Simulation summary

DFT (PBE) predicts that monoclinic Pb2SbTaS6 in C2/m, monoclinic has an E_f of -0.50 eV per atom.
optB86b-vdW predicts that monoclinic niobium(IV) telluride in C2/m, monoclinic (biaxial ε_∥ = -0.8%, (001) plane) has a D(E) averaged from about 0.2 eV below to about 0.2 eV above E_F of 0.409 states/eV per atom.
DFT (PBE) predicts that trigonal PbSiGe2 in P3m1, trigonal has an electronic DOS g(E_F) of 0.162 states/eV per atom and a Fermi velocity averaged over the Fermi surface of 3.659 10⁵ m/s.
rSCAN predicts that LaScO3 in P3m1 (remark: doubtful: it includes the strain energy of another functional's geometry) has an E_f of -3.66 eV per atom.
DFT (PBE) predicts that Cs2SnClI5 in I4mm has an E_f of -1.13 eV per atom.
PET-OMat-S (machine-learned potential) predicts that trigonal Sb2AlP3 in P-3m1, trigonal has a lowest zone-center optical phonon frequency (negative if imaginary) of -114.9 cm^-1.
DFT (PBEsol) predicts that VRuN2 in P-6 has an average volume per atom of 9.6 Å³/atom.
PET-MAD-S 1.6 (machine-learned potential) gives alpha-wolfram (biaxial ε_∥ = -0.75%, (110) plane) an E_strained − E_unstrained of 2.627 meV/atom and an average in-plane normal stress (+ tensile, − compressive) of -3.474 GPa.
r2SCAN+D4 gives InGa4AlAs6 in R3 (on the lattice of InGa4AlP6) an electron effective mass of 0.13 m_e.
PET-OMat-S (machine-learned potential) gives WS3 in P4/ncc (remark: doubtful: it relaxed to a cell whose proportions differ from the given one's by over 8%) an average volume per atom of 27.9 Å³/atom.
DFT (r2SCAN) gives rhombohedral ordered CoGe0.25Si0.75 in R3, rhombohedral (biaxial ε_∥ = +0.75%, (0001) plane) a unit cell dimension a of 6.301 Å, a lattice parameter c of 7.671 Å, a ρ of 7.416 g cm⁻³, a mean NN distance of 2.310 Å, a shortest Ge–neighbor distance in the first coordination shell of 2.334 Å and a largest Ge–ligand distance in the first coordination shell of 2.772 Å.
DFT (PBE) gives 15R-SiC in R3m a computed energy gap of 1.96 eV. Experimentally, it has a band gap of 3.0 eV (15R, indirect).
HSE06@PBE gives cubic PbSrZrSnO6 in F-43m, cubic a computed energy gap of 4.77 eV.
DFT (PBEsol) gives hexagonal ordered ZnS0.5Se0.5 in P63mc, hexagonal an E_f of -0.74 eV per atom.
DFT (LDA) gives monoclinic Pb6OSe5 in C2/m, monoclinic an E_f of -0.64 eV per atom.
DFT (PBE) predicts that TaNbO5 in Pmm2 has a hole effective mass (harmonic mean over directions) of 1.892 m_e.
DFT (r2SCAN) predicts that orthorhombic tungsten semicarbide (biaxial ε_∥ = -2.4%, (001) plane) has a D(E) averaged from about 0.4 eV below to about 0.4 eV above E_F of 0.429 states/eV per atom, an E_strained − E_unstrained of 29.82 meV/atom and an average in-plane normal stress (+ tensile, − compressive) of -16.57 GPa.
DFT (PBEsol) predicts that hexagonal ordered W0.5Mo0.5Sb in P-6m2, hexagonal has a D(E) averaged from about 0.2 eV below to about 0.2 eV above E_F of 0.522 states/eV per atom and a Fermi velocity averaged over the Fermi surface of 4.970 10⁵ m/s.
SevenNet-l3i5+D3(BJ) (machine-learned potential) gives monoclinic ScCu2AlO4 in C2/m, monoclinic an average volume per atom of 11.3 Å³/atom.
DFT (r2SCAN) gives monoclinic ordered Ge0.5Si0.5O2 in C2, monoclinic a computed direct gap E_g,dir of 4.708 eV.
DFT (PBEsol) predicts that cubic YMg in Pm-3m, cubic (lattice fixed to that of YZn) has a D(E) averaged from about 0.2 eV below to about 0.2 eV above E_F of 0.966 states/eV per atom, a Fermi velocity averaged over the Fermi surface of 3.211 10⁵ m/s, a VRH shear modulus G of 37.03 GPa, a Hill-averaged Young's modulus of 96.48 GPa, a second-order elastic constant C11 of 102.2 GPa and a second-order elastic constant C12 of 71.13 GPa.
DFT (PBEsol) predicts that tetragonal Rb4HCl3 in P4/mmm, tetragonal (biaxial ε_∥ = -1.5%, (100) plane) has an E_strained − E_unstrained of 1.665 meV/atom and an average in-plane normal stress (+ tensile, − compressive) of -0.452 GPa.
DFT (PBE) gives MnZn5O6 in P3m1 a magnetic moment of 0.41 Bohr magnetons per atom.
DFT (PBE) gives orthorhombic ordered Sn0.75Ge0.25O2 in Cmmm, orthorhombic a ρ of 6.491 g cm⁻³ and a mean NN distance of 1.996 Å.
DFT (LDA) gives monoclinic chromium phosphorus tetrasulfide in C2/m, monoclinic (biaxial ε_∥ = -0.75%, (001) plane) a largest on-site spin moment of 3.012 μB, an E_strained − E_unstrained of 0.914 meV/atom and an average in-plane normal stress (+ tensile, − compressive) of -1.055 GPa. In experiments on unstrained CrPS4 (C2/m), the ordered moment is 2.8 μB (for Cr, 3 K, neutron powder diffraction).
PET-OMat-S (machine-learned potential) gives monoclinic GeSi2N4 in Pm, monoclinic (under uniaxial strain of +0.5% in the [010] direction) an E_strained − E_unstrained of 0.374 meV/atom and a uniaxial normal stress (compression negative) of 2.115 GPa.
MACE-MPA-0 (machine-learned potential) gives TiCrCo4 in F-43m (-0.75% biaxial strain in the (001) plane) an average volume per atom of 12.2 Å³/atom.
DFT (LDA) gives monoclinic K2SnGeCl6 in Pm, monoclinic (biaxial ε_∥ = +0.75%, (100) plane) an electron effective mass of 0.83 m_e.
GW (G₀W₀@PBE) predicts that cubic caesium cadmium fluoride in Pm-3m, cubic (lattice fixed to that of CsMgF3) has a computed energy gap of 6.55 eV.
DFT (PBEsol) predicts that monoclinic ordered Ga0.5Al0.5As in Cm, monoclinic (under uniaxial strain of -0.8% in the [100] direction) has a largest Al–ligand distance in the first coordination shell of 2.459 Å and a strain averaged over the two transverse directions of 0.177 %.
DFT (PBE) gives orthorhombic HfZrGe2O8 in Pmm2, orthorhombic a computed energy gap of 1.13 eV.
DFT (r2SCAN) predicts that Ge6SeTe5 in Cm (+1% biaxial strain in the (001) plane) has an average volume per atom of 27.6 Å³/atom.